Computed values

| compound | space group | case | theory | volume per atom [A^3/atom] | measured |
|---|---|---|---|---|---|
| γ-stannous fluoride | - | +1% equibiaxial strain in (001) | PBEsol | 17.6 | unstrained SnF2 (P212121): volume 18.11 Å³/atom (diffraction) |
| BeLa₂Sb₂Te | P-6m2 | at a pressure of 1.5 GPa | PBE | 37.5 | - |
| double perovskite MgLa₂TiO₆ | - | -3% equibiaxial strain in (001) | PET-MAD-S 1.6 (machine-learned potential) | 11.7 | unstrained MgLa2TiO6 (P21/c): volume 12.10 Å³/atom (diffraction) |
| SrMg₂CO | P3m1 | - | PBEsol | 15.5 | - |